Computed values

formula & symmetry & case & functional & result & experimental value \\
\hline
TiSiC2 & P3m1 & Bi substituting for Si (site 4 of 4), 1 in 12 & LAK & calculated largest energy gap near the Fermi level 1.229 eV; calculated highest occupied to lowest unoccupied eigenvalue gap 0.000 eV & - \\
cubic ordered Mg0.5Cd0.5Ga2O4 & F-43m, cubic & neutral vacancy on the oxygen sublattice (next to 1 Cd and 3 Ga), supercell of 28 atoms & DFT (PBE) & calculated largest energy gap near the Fermi level 0.910 eV; calculated highest occupied to lowest unoccupied eigenvalue gap 0.910 eV & - \\
BaSnF4 & - & sheet & PBE+D3 & calculated largest energy gap near the Fermi level 4.443 eV; calculated highest occupied to lowest unoccupied eigenvalue gap 4.443 eV & - \\
orthorhombic ordered Ge1.5Si1.5N4 & Imm2, orthorhombic & neutral hydrogen at an interstitial site, supercell of 28 atoms & SCAN & calculated largest energy gap near the Fermi level 2.262 eV; calculated highest occupied to lowest unoccupied eigenvalue gap 0.000 eV & - \\
rhombohedral MgPbSeTe & R3m, rhombohedral & neutral vacancy on the tellurium sublattice, supercell of 28 atoms & r2SCAN meta-GGA & calculated largest energy gap near the Fermi level 0.756 eV; calculated highest occupied to lowest unoccupied eigenvalue gap 0.756 eV & - \\
SnSi7 & P-43m & - & r2SCAN meta-GGA & calculated largest energy gap near the Fermi level 0.390 eV; calculated highest occupied to lowest unoccupied eigenvalue gap 0.390 eV & - \\
InAlPAs & Pmm2 & - & r2SCAN meta-GGA & calculated largest energy gap near the Fermi level 1.382 eV; calculated highest occupied to lowest unoccupied eigenvalue gap 1.382 eV & - \\
monoclinic YNbO4 & P2/c, monoclinic & - & DFT-LDA & calculated largest energy gap near the Fermi level 3.320 eV; calculated highest occupied to lowest unoccupied eigenvalue gap 3.320 eV & YNbO4 (C2/c): band gap = 4.1 eV \\
perovskite KNiF3 & Pm-3m, cubic & neutral vacancy on the fluorine sublattice, supercell of 40 atoms & r2SCAN meta-GGA & calculated largest energy gap near the Fermi level 1.515 eV; calculated highest occupied to lowest unoccupied eigenvalue gap 0.000 eV & undoped KNiF3 (cubic perovskite, Pm-3m): band gap = 6.2 eV (approximate value) \\
KNaMg2F6 & P4/mmm & O substituting for F (2-fold site), 8.33% O & HSE06 hybrid DFT & calculated largest energy gap near the Fermi level 5.495 eV; calculated highest occupied to lowest unoccupied eigenvalue gap 0.000 eV; net spin magnetization integrated over the cell 1 μB; largest local magnetic moment (spin contribution) 0.771 μB & - \\
tetragonal Ga2AlN3 & I-4m2, tetragonal & - & HSE06@PBE & calculated largest energy gap near the Fermi level 3.766 eV; calculated highest occupied to lowest unoccupied eigenvalue gap 3.766 eV & Ga2AlN3 (alloy, P63mc): band gap = 4.09 eV (film, photoluminescence peak) \\
rhombohedral Ge2SiN4 & R3m, rhombohedral & neutral vacancy on the germanium sublattice (6-fold site), supercell of 28 atoms & HSE06+D3(BJ)-ATM & calculated largest energy gap near the Fermi level 0.386 eV; calculated highest occupied to lowest unoccupied eigenvalue gap 0.171 eV; net spin magnetization integrated over the cell 4 μB; largest local magnetic moment (spin contribution) 0.555 μB & - \\